Relaxed structures from a DFT study of Si on S's site in MoS2 (P63/mmc)

They can include metastable forms and reference structures, such as a clean host or a free molecule. Learned potentials proposed many of the starting structures, and made any amorphous part.

A periodic cell (Mo18S35Si, net moment 2 μB), relaxed in DD-RSH-CAM:
54
Lattice="9.5196 0 0 4.7598 8.2442 0 0 0 12.4361" pbc="T T T"
S 1.59 0.915 1.605
S 4.761 0.917 1.608
S 7.932 0.915 1.606
S 3.175 3.665 1.608
S 6.347 3.664 1.608
S 9.521 3.667 1.604
S 4.761 6.413 1.608
S 7.933 6.412 1.608
S 11.108 6.413 1.609
Mo 3.169 1.828 3.143
Mo 6.344 1.829 3.144
Mo 9.517 1.829 3.134
Mo 4.757 4.577 3.143
Mo 7.93 4.575 3.141
Mo 11.103 4.576 3.142
Mo 6.343 7.325 3.142
Mo 9.516 7.325 3.141
Mo 12.69 7.325 3.143
S 1.579 0.921 4.675
S 4.76 0.916 4.673
S 7.944 0.922 4.677
S 3.175 3.665 4.673
S 6.348 3.665 4.674
S 9.521 3.655 4.675
S 4.761 6.412 4.674
S 7.934 6.413 4.673
S 11.107 6.412 4.673
Si 9.465 1.774 7.629
S 3.173 1.841 7.76
S 6.337 1.828 7.752
S 4.76 4.578 7.775
S 7.943 4.564 7.773
S 11.111 4.567 7.766
S 6.342 7.345 7.769
S 9.517 7.324 7.779
S 12.686 7.326 7.754
Mo 1.631 0.934 9.311
Mo 4.763 0.926 9.304
Mo 7.904 0.909 9.302
Mo 3.174 3.66 9.303
Mo 6.353 3.65 9.294
Mo 9.548 3.697 9.319
Mo 4.755 6.425 9.29
Mo 7.934 6.413 9.302
Mo 11.117 6.41 9.303
S 6.334 1.845 10.846
S 9.52 1.832 10.795
S 4.769 4.587 10.815
S 7.928 4.582 10.841
S 6.343 7.326 10.835
S 9.518 7.324 10.829
S 12.701 7.312 10.842
S 3.19 1.842 10.854
S 11.123 4.588 10.855

A periodic cell (Mo18S35Si), relaxed in DD-RSH-CAM:
54
Lattice="9.5196 0 0 4.7598 8.2442 0 0 0 12.4361" pbc="T T T"
S 1.593 0.911 1.623
S 4.761 0.918 1.629
S 7.927 0.911 1.624
S 3.172 3.662 1.631
S 6.345 3.661 1.631
S 9.519 3.671 1.62
S 4.758 6.409 1.631
S 7.932 6.411 1.629
S 11.108 6.412 1.63
Mo 9.517 1.829 3.143
Mo 3.167 1.827 3.168
Mo 6.346 1.827 3.168
Mo 4.754 4.573 3.17
Mo 7.93 4.573 3.165
Mo 11.1 4.575 3.167
Mo 6.34 7.325 3.166
Mo 9.516 7.325 3.162
Mo 12.69 7.326 3.169
S 1.566 0.927 4.698
S 4.76 0.916 4.693
S 7.958 0.93 4.701
S 9.519 3.643 4.699
S 3.17 3.662 4.696
S 6.349 3.662 4.696
S 4.76 6.413 4.695
S 7.933 6.412 4.692
S 11.105 6.412 4.694
S 3.19 1.83 7.74
S 6.329 1.831 7.739
S 4.761 4.58 7.738
S 7.914 4.598 7.741
S 11.116 4.595 7.74
S 6.354 7.302 7.739
S 12.686 7.311 7.738
Si 9.527 1.832 7.766
S 9.519 7.328 7.765
Mo 1.641 0.883 9.265
Mo 4.767 0.934 9.287
Mo 7.9 0.896 9.262
Mo 3.184 3.67 9.266
Mo 6.342 3.668 9.268
Mo 9.52 3.734 9.264
Mo 4.762 6.407 9.267
Mo 7.929 6.411 9.289
Mo 11.125 6.412 9.287
S 9.526 1.837 10.741
S 3.184 1.847 10.815
S 6.341 1.85 10.816
S 4.758 4.577 10.805
S 7.909 4.58 10.816
S 11.128 4.581 10.814
S 6.334 7.306 10.816
S 9.519 7.327 10.814
S 12.709 7.312 10.816
